First-principles data

DD-PBE0 predicts that SNF3 (space group Pnma) has a computed min. direct gap of 9.633 eV.
r²SCAN predicts that GaLiCl3Br (space group P1) has a volume per atom of 28.1 Å3/atom.
HSE gives HgCu2SiS2TeSe (space group P1) a volume per atom of 22.3 Å3/atom.
evGW0@r2SCAN gives Hg2Cs2Br2I3Cl (space group Pm) (ε_[001] = +0.8%, uniaxial) a computed VBM–CBM gap of 4.27 eV.
vdW-DF3-opt2 gives Zn2CaAs2 (space group P4/nmm) a formation energy from the elements of -0.42 eV/atom.
rev-vdW-DF2 gives PdTeO3 (space group P21/m) (+2% (001) biaxial strain, out-of-plane dimension fixed) a strong-absorption onset (α = 10 μm⁻¹) of 1.735 eV, a R(589 nm) of 27.85 %, a n(589 nm) of 2.947, an extinction coefficient k at 589 nm of 0.872, a n(193 nm) of 1.663 and an extinction coefficient k at 193 nm of 1.434.
GGA-PBEsol gives PbZnF6 (space group P-3) a density ρ of 6.530 g cm⁻³, a nearest-neighbor distance averaged over all atoms of 2.038 Å, an a of 5.406 Å, a c-axis length of 11.65 Å and a ⟨dNN⟩ (Zn site, 6-fold coordination) of 2.068 Å.
r²SCAN gives rubidium tetrafluoroaurate (space group P4/mmm) (under 5 GPa) a volume per atom of 17.7 Å3/atom. Measurements on RbAuF4 (I4/mcm) at ambient pressure find a volume of 18.86 Å³/atom (diffraction).
rev-vdW-DF2 predicts that SeOCl2 (space group P21/m) (under 1.5 GPa) has a strong-absorption onset (α = 10 μm⁻¹) of 2.931 eV, a R(589 nm) of 21.48 %, a n(589 nm) of 2.728, an extinction coefficient k at 589 nm of 0.000, a n(193 nm) of 1.563 and an extinction coefficient k at 193 nm of 0.459.
mBEEF predicts that SnZnY2N4 (space group Pm) (remark: doubtful) has a directionally averaged hole effective mass (harmonic mean) of 0.245 mₑ.
DD-RSH-CAM gives IrSbP (space group P21/c) (+1.6% equibiaxial strain in (001)) a computed VBM–CBM gap of 1.22 eV.
rev-vdW-DF2 predicts that orthorhombic PdTi martensite (ε_[001] = -0.5%, uniaxial) has a N(E) within ~0.2 eV of EF of 1.176 states/eV per atom and an average electron speed at the Fermi level of 2.962 10⁵ m/s.
GGA-PBEsol predicts that VNbZnO6 (space group Cm) has a volume per atom of 11.5 Å3/atom.
PET-OMat-S (machine-learned potential) gives Rh3MoTi4 (space group P4/mmm) a volume per atom of 15.2 Å3/atom.
r²SCAN gives PdPt5Ta4 (space group P4/mmm) (ε_[100] = +3%, uniaxial) (remark: doubtful) an E(ε) − E(0) of 12.13 meV atom⁻¹.
HISS gives Ba2PtAl (space group R3m) a N(E) within ~0.2 eV of EF of 0.918 states/eV per atom and an average electron speed at the Fermi level of 3.173 10⁵ m/s.
HSE gives Ta4Mo3Ir (space group Pmmm) (+1.6% biaxial strain in the (001) plane) a N(E) within ~0.2 eV of EF of 0.490 states/eV per atom, an E(ε) − E(0) of 9.594 meV atom⁻¹ and an avg. in-plane stress (+ = tension) of 5.287 GPa.
MACE-MPA-0 (machine-learned potential) gives W3VTi2 (space group P4/mmm) a volume per atom of 15.5 Å3/atom.
vdW-DF3-opt2 gives platinum ditelluride (space group P21/c) a N(E) within ~0.2 eV of EF of 0.432 states/eV per atom.
LDA predicts that magnesium metaborate (space group I4/m) has a computed VBM–CBM gap of 4.61 eV.
PBEsol+DMFT predicts that InTi2BaO6 (space group Cm) (constrained to the BaTi2AlO6 lattice) has a largest long-lived d-shell local moment in the paramagnetic state of 0.972 μ_B and a largest instantaneous d-shell magnetic moment of 1.387 μ_B.
r²SCAN predicts that Hf2FePtSb2 (space group I-42d) (+2.4% biaxial strain in the (001) plane, other dimensions held) (remark: doubtful: two programs disagree under PBEsol) has an E(ε) − E(0) of 23.93 meV atom⁻¹.
LDA predicts that Nb2CoAl3 (space group R-3m) (remark: doubtful: it includes the strain energy of another functional's geometry) has a formation energy from the elements of -0.44 eV/atom.
r²SCAN predicts that FePSe (space group P21/c) (ε_[001] = +0.75%, uniaxial) (remark: doubtful: the gap is so narrow that the bands may be inverted) has a directionally averaged hole effective mass (harmonic mean) of 1.068 mₑ.